Simulation summary

- CsH<sub>4</sub>F<sub>5</sub> (Fdd2): r2SCAN electronic permittivity 1.78, lowest optical vibration at Γ 37 cm⁻¹, highest vibration at Γ, with the longitudinal shift 3454 cm⁻¹
- Rh<sub>4</sub>BaP<sub>4</sub> (P4/mmm): r2SCAN+rVV10 net moment 0.00 μB per atom
- MnCrTe2I (Pnma), transition: Curie: r2SCAN fit to orders spin-wave stiffness by the fit to orders 111 meV Å²
- Fe2PdSi (F-43m): r2SCAN energy of formation -0.23 eV per atom
- AgGdF<sub>4</sub> (I4<sub>1</sub>/amd): r2SCAN volume 14.6 Å³ per atom
- Cs2PbSnI6 (P312): HSE06 calculated band gap 3.12 eV [experimental value: CsPb0.5Sn0.5I3 (alloy, Pnma): band gap = 1.34 eV (film, optical absorption)]
- orthorhombic FeLaO<sub>3</sub>: r2SCAN+rVV10 calculated least direct gap 1.70 eV
- CoZrP (Pnma): r2SCAN calculated band gap 0.00 eV
- IrSnK<sub>2</sub>O<sub>6</sub> (Fm-3m): r2SCAN volume 12.6 Å³ per atom
- ZnMgPo<sub>2</sub> (P-4m2): r2SCAN volume 34.2 Å³ per atom
- PtPaSi (P-6m2): PBE energy of formation -1.00 eV per atom
- Mo<sub>6</sub>Os<sub>2</sub>Rb<sub>2</sub>O<sub>27</sub> (P-1): r2SCAN+U density 3.86 g/cm³, energy above competing phases 16 meV/atom
- Mn<sub>3</sub>Co<sub>2</sub>F<sub>10</sub> (C2/m): r2SCAN+U calculated least direct gap 3.40 eV
- Ru<sub>3</sub>LiSi<sub>2</sub> (I4/mmm): PBEsol net moment 0.00 μB per atom
- MoHfSi (Pnma): r2SCAN bulk modulus 197 GPa
- As2O3 (P21): r2SCAN+D4 volume 16.9 Å³ per atom [experimental value: As2O3 (P21/c): volume = 15.74 Å³/atom (diffraction)]
- Pt<sub>4</sub>Ac<sub>3</sub>Ge<sub>4</sub> (Pmmm): r2SCAN volume 22.8 Å³ per atom
- Ba2YFe3O8 (P4/mmm): r2SCAN density 6.06 g/cm³, cohesive energy 5.74 eV/atom
- Ni<sub>3</sub>SiAs<sub>5</sub> (Pmn2<sub>1</sub>): r2SCAN energy of formation -0.25 eV per atom
- Cs2Pd3Pb4 (R-3m): r2SCAN energy of formation -0.16 eV per atom
- FeTiGe (Pnma), without spin polarization: r2SCAN energy of formation -0.38 eV per atom
- La2MoO6 (Ccce): PBE energy of formation -2.94 eV per atom
- Ca<sub>3</sub>As<sub>4</sub> (Fdd2): r2SCAN density 4.02 g/cm³, energy above competing phases 7 meV/atom, cohesive energy 3.64 eV/atom
- LaAlTeO6 (P312): HSE06 net moment 0.00 μB per atom